Calculated properties

We ran PBE on TiAlNb5Ru7 (Amm2) and found that its DOS within ~0.4 eV of EF is 0.740 states/eV per atom. We ran SevenNet-0 (machine-learned potential) on cubic K2TeBrF6 (#225) and found that its C11 is 38.10 GPa, its C12 is 5.23 GPa and its C44 is -6.61 GPa. When Hf3ZrO8 (C2/c) is calculated with RPBE (remark: doubtful), the mh* (harmonic average over directions) is 1.276 m_0. When Ag3Cu2NiSn2 (Amm2) (-2.25% biaxial strain in the (010) plane, other dimensions held) is calculated with optB88-vdW, the DOS within ~0.2 eV of EF is 0.412 states/eV per atom, the elastic strain energy is 12.46 meV atom⁻¹ and the mean biaxial stress (tension positive) is -5.543 GPa. When rhombohedral Co2PtNi2 (#160) ((0001) biaxial strain, ε = +2.4%) is calculated with EAM (force field), the mean atomic volume is 12.1 A^3/atom. We ran PET-OMat-S (machine-learned potential) on magnesium metasilicate ilmenite (under uniaxial strain of +1% in the [0001] direction) and found that its elastic strain energy is 0.902 meV atom⁻¹ and its longitudinal stress in uniaxial tension (+) or compression (−) is 3.147 GPa. When trigonal TaMo2CrN4 (#156) is calculated with r2SCAN (remark: doubtful), the theoretical energy band gap is 0.00 eV. When kesterite-type CZTS is calculated with revPBE, the theoretical minimum direct band gap is 0.151 eV. We ran PET-OMat-S (machine-learned potential) on NaLiAu2Se2 (P4mm) and found that its mean atomic volume is 21.0 A^3/atom. When CsCl-type thallium chloride is calculated with PBE, the mean atomic volume is 29.4 A^3/atom. Experiment gives TlCl (Pm-3m) a volume of 29.68 Å³/atom (diffraction). We ran SevenNet-0 (machine-learned potential) on NiCu (P-6m2) and found that its mean atomic volume is 11.2 A^3/atom. We ran revPBE on trigonal lanthanum yttrium oxide (#156) and found that its formation energy is -3.27 eV/atom. We ran RPBE on an isolated sheet of TaMoS4 and found that its work function Φ is 5.90 eV. When trigonal ZrSn4S10 (#164) (+1.6% equibiaxial strain in (0001), other strain components zero) is calculated with PBE+D3(BJ), the average nearest-neighbor distance is 2.593 Å, the minimum first-shell coordination distance d_min of Zr is 2.576 Å and the longest Zr bond length in the first coordination shell is 2.576 Å. We ran MACE-MPA-0+D3(BJ) (machine-learned potential) on trigonal ordered Cd0.5Zn0.5S (#156) and found that its structural energy difference relative to the R3m form is -0.44 meV atom⁻¹. We ran PBEsol on FeSe (P63/mmc) (-0.75% uniaxial strain along [1-100]) and found that its mean atomic volume is 14.7 A^3/atom. In experiments on unstrained FeSe (P63/mmc), the volume is 17.06 Å³/atom (diffraction).